Simulation summary

Calculations on rhombohedral Ag4GaTa3O12(01-12) (space group R-3, rhombohedral) with r2SCAN meta-GGA yield a surface energy of 1.0 J/m². Calculations on hexagonal LuYO3 (space group P63cm, hexagonal) with r2SCAN meta-GGA yield a formation energy of -3.8 eV per atom. Calculations on monoclinic YAg5Te4 (space group P2/c, monoclinic) with r2SCAN+rVV10 yield a binding energy of a hydrogen-like donor of 4.5 meV, an orbital radius of a hydrogen-like donor of 74.7 Å and a static permittivity that screens a point charge of 21.4. Calculations on trigonal Zn13VO14 (space group P3, trigonal) with r2SCAN meta-GGA (remark: the magnetic order is undecided) yield a largest atomic moment of 1.48 μB, a magnetisation of 0.07 T, a size of the spin polarisation at Fermi level of 5 % and a lead of parallel spins over the best other order of 0.0 meV per magnetic atom. With r2SCAN meta-GGA, we obtain for orthorhombic Er2Pt9Ga3(100) (space group Cmcm, orthorhombic) a surface energy of 1.6 J/m². Calculations on tetragonal KGd3MgHfO8 (space group P-421m, tetragonal) with r2SCAN meta-GGA yield a volume of 14 Å³ per atom. Calculations on monoclinic LiRu16Zn2Al (space group C2/m, monoclinic) with r2SCAN meta-GGA yield a volume of 14 Å³ per atom. Calculations on Ti3AlC2 MAX phase(10-10) with r2SCAN meta-GGA yield a surface energy of 2.1 J/m². Calculations on tetragonal CsCu5AuP2 (space group P4/mmm, tetragonal) (compare: mixture) with PBEsol against the same mixture relaxed again yield an energy in PBEsol above the mixture of its competing phases of 25 meV per atom. With r2SCANh, we obtain for tetragonal MnAlN2 (space group I-42d, tetragonal) (remark: the magnetic order is undecided) a largest atomic moment of 3.28 μB and a magnetisation of 0.00 T. With r2SCAN+rVV10, we obtain for orthorhombic SrAg2SiSe4 (space group I222, orthorhombic) a bulk modulus of 47 GPa. Calculations on orthorhombic AlTh2GeTe2 (space group Immm, orthorhombic) with r2SCAN meta-GGA yield a net magnetic moment of 0.0 μB per atom. Calculations on tetragonal Zr3Te (space group I-4, tetragonal) with r2SCAN meta-GGA yield a formation energy of -0.6 eV per atom. With r2SCAN meta-GGA, we obtain for the (010) surface of BaIrSb2 (space group Cmcm) a work function of 4.4 eV. Calculations on quadruple perovskite YCu3Fe4O12 (space group Im-3, cubic) with r2SCAN+U yield a volume of 10 Å³ per atom. Experiment gives it a volume of 9.76 Å³/atom (300 K, diffraction). With r2SCAN meta-GGA, we obtain for tetragonal Ag2Hg2SiS5 (space group P-4, tetragonal) a density of 5.78 g/cm³, an energy above competing phases of 33 meV/atom and a cohesive energy of 2.95 eV/atom. Calculations on tetragonal SrCa3Y2Hf8Cu3Te6 (space group I4/mmm, tetragonal) with r2SCAN meta-GGA yield a formation energy of -1.0 eV per atom. With r2SCAN meta-GGA, we obtain for the (103) surface of Li4Pr2BeSiO8 (space group P-42m) a surface energy of 1.1 J/m². With r2SCAN meta-GGA, we obtain for tetragonal LiBC (space group P4/mbm, tetragonal) a density of 1.84 g/cm³, an energy above competing phases of 347 meV/atom, a cohesive energy of 5.23 eV/atom and a states at Fermi level of 0.09 per eV per atom. With r2SCAN meta-GGA, we obtain for CdAsP (space group I212121) a volume of 24 Å³ per atom. Calculations on Mg3SbN (space group Pm-3m) (elements: metals) with r2SCAN meta-GGA yield an energy of the cheapest swap of two unlike atoms of 6.62 eV. Calculations on RuOs (space group Pmma) with DFT (PBEsol) yield a net magnetic moment of 0.0 μB per atom. Calculations on hexagonal Sc2NbAlC2 (space group P63/mmc, hexagonal) (temperature: 1600) with PET-MAD corrected by r2SCAN, by classical dynamics at 300 K yield a linear thermal expansion at 300 K in dynamics under a potential corrected by DFT of 9.2 10⁻⁶/K. With r2SCAN meta-GGA, we obtain for tetragonal NaTa12Nb4W5TeSe (space group P4mm, tetragonal) a shear modulus of 49 GPa and a Young's modulus of 132 GPa. With r2SCAN+rVV10, we obtain for the (11-20) surface of SiBCP (space group R3m) an ionization potential of 5.4 eV. With r2SCAN+U, we obtain for tetragonal CaV4O9 (space group P4/n, tetragonal) a density of 3.73 g/cm³ and an energy above competing phases of 8 meV/atom. With HSE06 hybrid DFT, we obtain for hexagonal SrTa4O11 (space group P6322, hexagonal) a formation energy of -3.1 eV per atom. With r2SCAN meta-GGA, we obtain for monoclinic (NH4)2CsAgZn4F12 (space group Pm, monoclinic) a density of 4.62 g/cm³, an energy above competing phases of 29 meV/atom and a cohesive energy of 3.51 eV/atom. With DD-r2SCANH with spin-orbit coupling, we obtain for NiAs-type MgSe (space group P63/mmc) an excess of the least direct gap over the band gap by DD-r2SCANH of 0.12 eV. With r2SCAN meta-GGA, we obtain for tetragonal Sr2Fe3CuAs4 (space group P42/mcm, tetragonal) a theoretical band gap of 0.0 eV. With HSE06 hybrid DFT, we obtain for orthorhombic OsSbP (space group Pmn21, orthorhombic) a theoretical band gap of 0.9 eV. Calculations on cubic Laves phase LaAl2 (space group Fd-3m, cubic) with r2SCAN meta-GGA yield a mean energy of a set of vacancies of 1.43 eV.